DFT results

Crystal; Symmetry; System; measured; Functional; Remark; Result
(11-20) KPF6 surface; R-3; 7.3 Å film; -; PET-MAD-S 1.6 (machine-learned potential); -; E_surf 0.13 J m⁻²
B2 MnPd; Pm-3m; substitutional Ag on the Mn site (Ag(Mn)), 6.25% Ag; -; PBEsol+DMFT; not the ground state; "highest long-lived on-site d-electron moment in the paramagnetic (PM) phase 4.013 μ_B; largest instantaneous d-electron local moment 4.086 μ_B"
barium vanadium ruthenium oxide BaVRuO6; P312; (11-20) surface plane, 5.1 Å film; -; r2SCAN+D3(BJ)-ATM; not the ground state; CBM depth below vacuum 4.59 eV
barium niobium oxide BaNb2O6; C2/m; neutral missing Nb atom (v(Nb)), 27-atom cell, from the pure elements; -; r2SCAN meta-GGA; -; defect formation energy 13.71 eV
LiCu3 intermetallic; R-3m; -; -; AM05; -; density of states within about 0.4 eV of the Fermi energy 0.282 states/eV per atom
WAlO4; C2/m; (110) surface, 14.5 Å film; -; HSE06 hybrid DFT; -; calculated lowest direct band-gap energy E_dir 2.004 eV
V12Ga2NiPd intermetallic; Fm-3; -; -; PBEsol+DMFT; -; calculated band gap Eg 0.00 eV
magnesium cadmium mercury sulfide MgCd2HgS4; Pm; neutral Mg on the Cd site (Mg(Cd)) (site 1 of 2), 32-atom cell, from the pure elements; -; HSE06 hybrid DFT; doubtful: it includes the strain energy of another functional's geometry; defect formation energy -1.59 eV
Pt4S2Se3Te3; -; atomically thin sheet; -; r2SCAN+D3(BJ); doubtful; ionization potential 4.37 eV
vanadium cobalt silicide VCo2Si3; R3m; -; -; DFT (PBEsol); -; density of states within about 0.4 eV of the Fermi energy 0.492 states/eV per atom
lanthanum tantalum oxide LaTaO4; C2/c; -; -; r2SCAN meta-GGA; -; calculated band gap Eg 4.58 eV
YMgZn11 intermetallic; C2/m; middle pair; -; HSE06 hybrid DFT; doubtful: it includes the strain energy of another functional's geometry; energy change ΔE on forming the pair from isolated defects -0.025 eV
Cs2CuAuCl6; I4/mmm; (100) surface, 10.7 Å film; -; DFT (PBEsol); -; E_surf 0.13 J m⁻²
LaTaN2O; Pbcm; neutral O self-interstitial (O(i)), 40-atom cell; undoped LaTaN2O (alloy, C2/m): band gap = 1.9 eV (optical measurement); PBE0; -; "calculated largest energy gap near the Fermi level 3.110 eV; calculated gap between the highest occupied and lowest unoccupied levels 3.110 eV"
vanadium tungsten chromium boride VW3Cr2B4; C2; neutral missing B atom (Va(B)) (site 1 of 3), 30-atom cell; -; DFT (PBEsol); doubtful: it relaxed to a cell whose proportions differ from the given one's by over 8%; density of states within about 0.4 eV of the Fermi energy 0.550 states/eV per atom
sodium zirconium chloride Na2ZrCl6; R-3; atomically thin sheet, 4 layers; -; MS-PBEl; -; ionization potential 8.15 eV
Hf2MnIn intermetallic; P4/mmm; -; -; DFT (PBEsol); -; "density of states within about 0.2 eV of the Fermi energy 0.463 states/eV per atom; ⟨vF⟩ 3.236 10⁵ m/s"
SbP; R3m; neutral missing Sb atom (v(Sb)), 32-atom cell, Sb-rich; -; HSE06+D3(BJ); doubtful: it includes the strain energy of another functional's geometry; defect formation energy 2.38 eV
indium aluminum phosphide In2Al3P5; I-4m2; substitutional Sn on the P site (Sn(P)) (next to 4 In), 1 in 25; -; DFT (PBEsol); -; substitutional energy 2.05 eV
lithium chromium selenide LiCrSe2; P-3m1; -; -; HISS; -; magnetic moment 0.75 μ_B/atom
Cd2Al8Sb2AsP5Se2; Pm; -; -; PET-OMAD-S (machine-learned potential); -; volume per atom 23.5 A^3/atom
PtCu5 intermetallic; Cm; substitutional Au on the Cu site (Au(Cu)) (site 5 of 5), 1 in 30; -; r2SCAN meta-GGA; -; density of states within about 0.4 eV of the Fermi energy 0.360 states/eV per atom
Ba2AuTe2F2; P-4m2; neutral missing F atom (v(F)) (site 1 of 2), 28-atom cell, from the pure elements; -; mBEEF; doubtful: it includes the strain energy of another functional's geometry; defect formation energy 4.77 eV
CaIrGa3 intermetallic; I4mm; -; -; optB88-vdW; -; density of states within about 0.4 eV of the Fermi energy 0.458 states/eV per atom